DFT results

Q: What does r²SCAN give for GaAlAu$_{4}$Mg$_{2}$ [P$\bar{6}$m2] (2 + 2 superlattice) (remark: doubtful: differences from other cells or methods may come from unequal k-meshes, smearings or other settings)?
A: The average DOS within approximately ±0.4 eV of the Fermi level is 0.205 states/eV per atom.

Task: estimate the r²SCAN result for PdErAsP [P4/nmm].
Answer: formation energy from the elements -1.01 eV atom⁻¹

Q: What does PBEsol+DMFT give for B2 GaNi [Pm$\bar{3}$m]?
A: The theoretical band-gap energy is 0.00 eV.

Q: What does PBEsol give for MgCu2-type Al$_{2}$Gd?
A: The average DOS within approximately ±0.4 eV of the Fermi level is 0.623 states/eV per atom, the spin polarization near the Fermi level is -24.28 % and the maximum site-projected spin moment is 6.926 μ_B.

Q: What does r²SCAN give for WFePt2 [P4/mmm]?
A: The average DOS within approximately ±0.4 eV of the Fermi level is 0.535 states/eV per atom, the spin polarization near the Fermi level is -24.38 %, the G$_{H}$ is 130.3 GPa, the isotropic Young's modulus in the Voigt–Reuss–Hill (VRH) scheme is 333.7 GPa, the elastic stiffness coefficient c$_{11}$ is 534.6 GPa and the elastic stiffness coefficient c$_{12}$ is 66.53 GPa.

Q: What does MS0 give for SnAgCo$_{2}$ [P4/mmm]?
A: The average DOS within approximately ±0.4 eV of the Fermi level is 0.612 states/eV per atom, the spin polarization near the Fermi level is -40.97 % and the maximum site-projected spin moment is 1.516 μ_B.

Q: What does LDA (VWN) give for CuAgRbCsTe$_{2}$ [P3m1] (1 + 1 superlattice) (remark: doubtful: the gap is so narrow that the bands may be inverted)?
A: The CBM effective mass is 0.05 m_e.

Q: What does HSE06 give for Cu$_{4}$RhTi [F$\bar{4}$3m]?
A: The G$_{H}$ is 28.97 GPa, the isotropic Young's modulus in the Voigt–Reuss–Hill (VRH) scheme is 82.18 GPa, the elastic stiffness coefficient c$_{11}$ is 260.6 GPa, the elastic stiffness coefficient c$_{12}$ is 120.5 GPa, the elastic stiffness coefficient c$_{44}$ is 14.50 GPa and the ν$_{VRH}$ is 0.418.

Task: estimate the r²SCAN result for Al$_{2}$PtIr [P$\bar{3}$m1] (3 + 3 superlattice).
Answer: average DOS within approximately ±0.4 eV of the Fermi level 0.288 states/eV per atom

Task: estimate the PBEsol result for Ir$_{4}$CoFeMo$_{2}$ [Pmmm] (1 + 1 superlattice).
Answer: average DOS within approximately ±0.4 eV of the Fermi level 0.868 states/eV per atom, G$_{H}$ 205.5 GPa, isotropic Young's modulus in the Voigt–Reuss–Hill (VRH) scheme 513.7 GPa, ν$_{VRH}$ 0.250, v$_{L}$ (polycrystal) 6.063 km/s and shear sound speed (polycrystalline) 3.501 km/s

Task: estimate the PET-OMat-S (machine-learned potential) result for ScZrP2 [R-3m].
Answer: G$_{H}$ 67.34 GPa, isotropic Young's modulus in the Voigt–Reuss–Hill (VRH) scheme 168.9 GPa, elastic stiffness coefficient c$_{11}$ 200.8 GPa, elastic stiffness coefficient c$_{12}$ 59.36 GPa, elastic stiffness coefficient c$_{13}$ 83.49 GPa and elastic stiffness coefficient c$_{33}$ 175.2 GPa

Q: What does PBEsol give for CuCo$_{4}$Ta [F$\bar{4}$3m]?
A: The reflectivity at 589 nm is 59.61 %, the refractive index at 589 nm is 3.048, the optical extinction coefficient at a wavelength of 589 nm is 3.715, the refractive index at 193 nm is 1.044 and the optical extinction coefficient at a wavelength of 193 nm is 2.466.

Task: estimate the r²SCAN result for Y3ZrIr2Rh2 [P4/mmm] (4 + 4 superlattice).
Answer: theoretical band-gap energy 0.00 eV

Q: What does vdW-DF3-opt1 give for Al$_{2}$AgS$_{3}$Br [Cm]?
A: The theoretical band-gap energy is 1.98 eV.

Q: What does HSE06 give for RuNiNb$_{2}$ [P4/mmm] (1 + 1 superlattice)?
A: The theoretical band-gap energy is 0.00 eV.

Task: estimate the WC result for ruthenium dinitride [Pnnm].
Answer: average DOS within approximately ±0.4 eV of the Fermi level 0.515 states/eV per atom

Task: estimate the r2SCAN-L result for Zn$_{2}$Ru$_{2}$Y$_{4}$BC [P4/mmm] (1 + 1 superlattice).
Answer: average DOS within approximately ±0.4 eV of the Fermi level 0.476 states/eV per atom

Task: estimate the MACE-MPA-0 (machine-learned potential) result for MoPtPd [Imm2].
Answer: formation energy from the elements -0.27 eV atom⁻¹

In the lab, KBr (Fm-3m) shows a formation enthalpy of -392.1 kJ/mol (298 K, thermochemical tables).
Task: estimate the PET-OMat-S+D3(BJ) (machine-learned potential) result for rock-salt potassium bromide.
Answer: formation energy from the elements -2.01 eV atom⁻¹

Q: What does r²SCAN give for MgSiN2 [Cm]?
A: The V/N is 10.6 Å³ per atom.

Task: estimate the PET-OMAD-S (machine-learned potential) result for LaYCd6 [P4/nmm] (2 + 2 superlattice).
Answer: formation energy from the elements -0.28 eV atom⁻¹

Task: estimate the PET-OMat-S (machine-learned potential) result for PdPtFe$_{2}$SiGe [P4mm] (1 + 1 superlattice).
Answer: formation energy from the elements -0.34 eV atom⁻¹

Q: What does r²SCAN give for GaAl$_{4}$Co$_{4}$Ge [P$\bar{3}$m1] (2 + 2 superlattice)?
A: The mass density is 6.081 g/cc, the average nearest-neighbor distance is 2.406 angstrom, the lattice parameter along the a axis is 3.962 angstrom, the c-axis lattice parameter is 19.52 angstrom, the mean bond length at the Ge site for 6-fold coordination is 2.389 angstrom and the mean bond length at the Ga site for 6-fold coordination is 2.391 angstrom.

Q: What does SevenNet-0+D3(BJ) (machine-learned potential) give for zirconium titanate [Pmma] (2 + 2 superlattice)?
A: The V/N is 11.9 Å³ per atom.